crystal & symmetry & system & experimental value & method & remark & result \\
\hline
indium aluminum arsenide In2AlAs3 & I-4m2 & - & - & r²SCAN & - & bulk modulus B 64 GPa \\
SiGe3 & P-4m2 & -3% biaxial strain in the (001) plane & - & PET-MAD-S 1.6 (machine-learned potential) & - & average volume per atom 21.4 Å^3/atom \\
indium gallium aluminum antimonide In3GaAlSb5 & Cm & biaxially strained by +3% in the (100) plane & - & PET-OMat-S+D3(BJ) (machine-learned potential) & - & E_strained − E_unstrained 14.89 meV/atom; average in-plane stress (tensile positive) 2.337 GPa \\
ZrHfO4 & P4/mmm & on the lattice of ZrTiO4 & - & LDA & doubtful & harmonic mean of the directional hole effective masses 0.691 m0 \\
intermetallic Al2Ir & P4/mmm & - & - & MACE-MPA-0 (machine-learned potential) & - & heat of formation -0.68 eV per atom \\
niobium titanium nickel silicide NbTi2Ni2Si3 & Pm & - & - & PBEsol & - & Nb-site bond length averaged over the 13 nearest neighbours 2.843 Å \\
MnFeTi2O6 & R3 & at 1.5 GPa & - & PBEsol & - & electronic density of states near the Fermi level (within about 0.2 eV) 0.403 states/eV per atom; electron spin polarization in an energy window around E_F 92.71 %; largest on-site spin moment 3.501 μB \\
LuGaO3 & P63/mmc & +1% biaxial strain in the (0001) plane, other dimensions held & - & PBEsol & - & lowest zone-centre optic mode frequency (negative when imaginary) 64.07 cm^-1 \\
antimony(III) bromide & C2/m & - & SbBr3 (P212121): volume 34.39 Å³/atom (diffraction) & PBE+D3(BJ) & - & average volume per atom 34.0 Å^3/atom \\
dicobalt boride & I4/mcm & - & ordered moment 0.8 μB (tetragonal CuAl2-type, for Co) & PBEsol & - & electronic density of states near the Fermi level (within about 0.2 eV) 1.064 states/eV per atom; electron spin polarization in an energy window around E_F -49.62 %; largest on-site spin moment 0.902 μB \\
portlandite CaH2O2 & - & biaxially strained by +1.5% in the (0001) plane & unstrained CaH2O2 (P-3m1): volume 10.96 Å³/atom (diffraction) & PET-OMat-S+D3(BJ) (machine-learned potential) & - & average volume per atom 10.8 Å^3/atom \\
intermetallic AlSn & P-6m2 & - & - & PBE+D3(BJ) & doubtful & ΔE (vs. C2/m phase) 78.20 meV/atom \\
zirconium tin sulfide ZrSnS4 & P2/m & uniaxial strain ε = -1% along [001] & - & PET-OMAD-S+D3(BJ) (machine-learned potential) & - & lowest zone-centre optic mode frequency (negative when imaginary) 55.23 cm^-1 \\
tetragonal zirconium(IV) oxide & - & - & band gap 5.78 eV (tetragonal, direct) & PBE & - & calculated bandgap 4.05 eV \\
lithium niobium phosphide LiNbP2 & R-3m & - & - & PBEsol & - & heat of formation -0.60 eV per atom \\
Zn3PbSSe2Te & Pm & - & - & PET-OMAD-S (machine-learned potential) & - & G_VRH 17.73 GPa; E_Hill 46.38 GPa; Poisson's ratio (Hill) 0.308; longitudinal acoustic velocity (polycrystalline average) 3.339 km s⁻¹; transverse elastic wave velocity in the polycrystal 1.759 km s⁻¹; Debye temperature Θ_D from the average sound velocity 197.4 K \\
intermetallic PtNiCuAl3 & P3m1 & - & - & PBEsol & - & electronic density of states near the Fermi level (within about 0.2 eV) 0.251 states/eV per atom; direction-averaged Drude plasma frequency 5.979 eV; unscreened plasma energy in the basal plane 6.395 eV; c-axis Drude plasma frequency 5.044 eV; orientationally averaged ρλ figure of merit 12.19 10⁻¹⁶ Ω m²; basal-plane ρλ 10.80 10⁻¹⁶ Ω m² \\
zirconium molybdenum nitride ZrMoN2 & R-3m & +1.5% equibiaxial strain in (10-10), other strain components zero & - & PBE & - & electronic density of states near the Fermi level (within about 0.2 eV) 0.562 states/eV per atom; average band velocity magnitude at E_F 4.651 10⁵ m/s; average in-plane stress (tensile positive) 8.799 GPa \\
ordered MoSe0.25Te1.75 & Pm & biaxially strained by +3% in the (001) plane & - & rev-vdW-DF2 & - & electron effective mass m* 0.74 m0 \\
SrMnS3 & P63mc & - & - & LDA & - & magnetic moment per atom 0.58 μB per atom \\
In4Ga3N3Sb4 & Cm & at 1.5 GPa & - & r²SCAN & - & average volume per atom 22.4 Å^3/atom \\
alpha-lithium aluminium oxide & - & +2% equibiaxial strain in (0001), other strain components zero & - & rigid-ion Morse (force field) & without LO-TO splitting & highest-frequency Γ mode without LO–TO splitting 816 cm^-1 \\
HfSi5C4Ge2 & Pmm2 & - & - & PET-OMat-S (machine-learned potential) & without LO-TO splitting & highest-frequency Γ mode without LO–TO splitting 720 cm^-1 \\
lutetium yttrium aluminum oxide Lu2YAlO6 & I4/m & - & - & SevenNet-0 (machine-learned potential) & - & lowest zone-centre optic mode frequency (negative when imaginary) -268.7 cm^-1 \\
Ti3Ir3GeSi2 & P-6 & - & - & MACE-MPA-0 (machine-learned potential) & without LO-TO splitting & highest-frequency Γ mode without LO–TO splitting 420 cm^-1 \\
KFeSe2 & C2/c & +3% biaxial strain in the (001) plane & unstrained KFeSe2 (C2/c): ordered moment 3 μB (powder, for Fe, neutron diffraction) & PBE & not the ground state & electronic density of states near the Fermi level (within about 0.2 eV) 0.449 states/eV per atom; electron spin polarization in an energy window around E_F 62.51 %; largest on-site spin moment 2.479 μB; E_strained − E_unstrained 4.084 meV/atom; average in-plane stress (tensile positive) 0.786 GPa \\
Cu2InGaS4 & I-4 & on the lattice of Cu2InGaSe4 & - & PBE & - & nearest-neighbor distance averaged over all atoms 2.471 Å; S-site bond length averaged over the 4 nearest neighbours 2.502 Å \\
ordered Ga0.5Al0.5N & R3m & - & - & r²SCAN & doubtful: it includes the strain energy of another functional's geometry & heat of formation -1.08 eV per atom \\
beta-LiAl & Fd-3m & -1% biaxial strain in the (111) plane & - & PBE & - & average volume per atom 15.8 Å^3/atom \\
strontium lead fluoride Sr3PbF8 & Pm-3m & - & - & PBE & - & total (electronic + ionic) dielectric constant 11.3 \\
ordered Ge0.5Si0.5O2 & Fmmm & under 8 GPa pressure & - & r²SCAN & - & lattice parameter along the a axis 5.353 Å; lattice parameter b 12.47 Å; c lattice constant 13.04 Å; ρ 2.514 g/cm³; nearest-neighbor distance averaged over all atoms 1.614 Å; shortest O–neighbor distance in the first coordination shell 1.583 Å \\
AuInO2 & P4mm & - & - & rev-vdW-DF2 & - & lattice parameter along the a axis 3.978 Å; c lattice constant 3.567 Å; ρ 10.11 g/cm³; nearest-neighbor distance averaged over all atoms 2.213 Å \\